Na₂CaHfTe₄ (space group P2/m, monoclinic) by HSE06 → calculated smallest valence-to-conduction band gap at the same k-point 0.903 eV
CePd₂Zn₃ (space group P6/mmm, hexagonal) by MS-B86bl → calculated VBM–CBM gap 0.0 eV
fcc copper by WC → elastic tensor component C44 97.55 GPa, ν (Hill average) 0.337, vL (polycrystal) 5.194 km s⁻¹, transverse elastic wave velocity in the polycrystal 2.574 km s⁻¹, elastic Debye temperature θD 383.5 K [lab value: C44 75.4 GPa (at room temperature, by averaging published measurements, on single crystals), Poisson's ratio 0.34 (fcc, 293 K), longitudinal speed of sound 4.76 km/s (293 K, ultrasonic), transverse speed of sound 2.27 km/s (298 K), Debye temperature 343 K (low-temperature value)]
Mg₂LuSbO₆ (space group R3, rhombohedral), lattice fixed to that of Mg₂ScSbO₆ by HSE06 → calculated VBM–CBM gap 5.5 eV
LaSc₃As₄Se₄ (space group Pm, monoclinic), (010) in-plane biaxial strain of +0.75% by PET-MAD-S 1.6 (machine-learned potential) → E_strained − E_unstrained 0.843 meV atom⁻¹, average in-plane stress (σxx + σyy)/2 (tensile > 0) 0.809 GPa
CuIn3P2Te2 (space group P-4m2) by PET-MAD-S 1.6+D3(BJ) (machine-learned potential) → elastic tensor component C44 34.28 GPa, ν (Hill average) 0.316, vL (polycrystal) 4.054 km s⁻¹, transverse elastic wave velocity in the polycrystal 2.103 km s⁻¹, elastic Debye temperature θD 232.4 K
CsVI₆ (space group F4̄3m, cubic) by WC (remark: doubtful: it includes the strain energy of another functional's geometry) → formation energy -0.8 eV/atom
MgC2 (space group P42/mnm), +3% biaxial strain in the (100) plane by r2SCANh → calculated smallest valence-to-conduction band gap at the same k-point 3.945 eV
IrNiSi₄ (space group R3̄m, rhombohedral), -0.8% uniaxial strain parallel to [0001] by LAK → near-Fermi-level density of states (DOS, window half-width ≈ 0.2 eV) 0.177 states/eV per atom
LaYTa2O8 (space group C2), +1% biaxial strain in the (001) plane by PBEsol → calculated smallest valence-to-conduction band gap at the same k-point 4.098 eV
C₂₀F₁₄N₄ (space group P1̄, triclinic), external pressure of 3 GPa by rVV10 (remark: doubtful) → harmonic mean of the directional hole effective masses 5.893 m₀
Ba₂NbMoO₆ (space group Fm3̄m, cubic), external pressure of 5 GPa by MS-PBEl (remark: not the ground state) → total magnetic moment per atom 0.2 μ_B/atom